DFT results

With DFT-PBE, we obtain for NaCl-type NdSe a θ$_{D}$ from elastic constants of 219.6 K.

Calculations on SnHf3O8 (P3m1) (+0.5% biaxial strain in the (0001) plane) with DFT (LDA) yield an atomic volume of 29.1 Å^3/atom.

With PBE0@PBE, we obtain for orthorhombic tridymite (SiO$_{2}$) (C222$_{1}$, #20) a computed minimum direct band gap of 8.125 eV. In experiments on SiO2 (P42/mnm), the optical gap is 8.75 eV (single crystal, 290 K, optical absorption threshold).

Calculations on MgFeO$_{2}$ (R-3m, #166) (+1% uniaxial strain along [1-100]) with DFT-PBE yield a lattice parameter along the a axis of 3.009 Å, a c-axis lattice parameter of 15.14 Å, a volumetric mass density of 4.736 g/cm^3, a mean nearest-neighbour distance of 2.118 Å, a distance from magnesium to the closest atom in its first coordination shell of 2.098 Å and a longest Mg bond length in the first coordination shell of 2.112 Å.

Calculations on Ru$_{2}$Rh$_{3}$CoAl$_{6}$ (Pmmm, #47) with DFT-PBE (remark: without LO-TO splitting) yield an ω$_{max}$(Γ) of 381 cm-1.

Calculations on CoCu2Al (R3m) with DFT-PBEsol yield a Drude plasma energy ħω_p along the c axis of 5.118 eV, a direction-averaged resistivity scaling figure of merit (ρ$_{0λ}$) of 9.544 10⁻¹⁶ Ω m², a (ρλ)_ab of 8.612 10⁻¹⁶ Ω m² and a product of resistivity and electron mean free path along the c direction of 12.18 10⁻¹⁶ Ω m².

Calculations on HfSSe (P3m1, #156) with rev-vdW-DF2 yield a C33 of 42.25 GPa and a C44 of 11.88 GPa.

With DFT-PBEsol, we obtain for ordered InGa$_{0.5}$Al$_{0.5}$O$_{3}$ (Cm, #8) (+2% biaxial strain in the (001) plane) a computed minimum direct band gap of 1.527 eV.